| formula | symmetry | case | theory | remark | volume [A^3/atom] | lab value |
|---|---|---|---|---|---|---|
| Mn₃NiN (manganese nickel nitride) | No. 115 | under biaxial strain of -1.2% in the (001) plane | SevenNet-l3i5 (machine-learned potential) | doubtful | 11.3 | unstrained Mn3NiN (Pm-3m): volume 11.74 Å³/atom (diffraction) |
| InN (indium nitride) | - | under biaxial strain of +3% in the (0001) plane | PBE+D3 | - | 16.7 | unstrained InN (P63mc): volume 15.39 Å³/atom (diffraction) |
| LuInScAlO₆ | No. 146 | - | PBEsol | - | 11.5 | - |
| Pb2TeS | R-3m | - | MACE-MPA-0 (machine-learned potential) | - | 31.3 | - |
| ZrSiO₄ | No. 115 | - | MACE-MPA-0 (machine-learned potential) | - | 10.6 | ZrSiO4 (I41/amd): volume 10.90 Å³/atom (diffraction) |
| half-Heusler LaPtBi | - | - | PBE | - | 28.2 | - |
| Li6CS | P-6m2 | - | AM05 | - | 12.2 | - |
| Na2GeO2 | P212121 | - | PBEsol | - | 14.8 | - |
| CaCuSnO₄ (calcium copper tin oxide) | No. 107 | P = 6 GPa | MACE-MPA-0 (machine-learned potential) | - | 11.7 | - |
| HgZnSe2 | P3m1 | - | PET-OMat-S (machine-learned potential) | - | 27.1 | - |
| Al2NP | R3m | - | PBE+D3(BJ) | - | 14.9 | - |
| HfZrTi2N4 | Cccm | - | r2SCAN | - | 10.7 | - |
| NbReS₂Se₂ | No. 156 | - | PBE+D3(BJ) | - | 19.0 | - |
| HgZnSeTe | R3m | - | PBE | - | 24.5 | - |
| Sr₂H₂ClBr | No. 99 | P = 16 GPa | PBEsol | - | 15.7 | - |
| sodalite-type MgO | - | - | PBEsol | - | 14.6 | MgO (Fm-3m): volume 9.35 Å³/atom (300 K, diffraction) |
| PtNiSi₂ (platinum nickel silicide) | No. 31 | under biaxial strain of +1.6% in the (100) plane | SevenNet-l3i5 (machine-learned potential) | - | 13.9 | - |
| CuCo₅S₈ (copper cobalt sulfide) | No. 216 | under biaxial strain of -0.5% in the (111) plane | PBEsol | - | 14.0 | - |
| ordered Na₀.₅Li₀.₅Cl | No. 123 | - | PET-MAD-S 1.6 (machine-learned potential) | - | 19.6 | - |
| CuInSe₂ (copper indium selenide) | No. 156 | - | r2SCAN | - | 24.7 | CuInSe2 (I-42d): volume 24.30 Å³/atom (293 K, diffraction) |
| Na2S | P63/mmc | - | PBE | - | 20.8 | Na2S (Fm-3m): volume 23.39 Å³/atom (diffraction) |
| Ta₅Ge₃ (tantalum germanide) | No. 140 | under biaxial strain of +0.5% in the (001) plane | PBE | - | 16.9 | - |
| TaNbO₅ (tantalum niobium oxide) | No. 26 | under biaxial strain of -1.2% in the (010) plane | PET-MAD-S 1.6 (machine-learned potential) | - | 17.6 | - |
| PtHgSb3 | I4mm | - | PBE+D3(BJ) | - | 23.0 | - |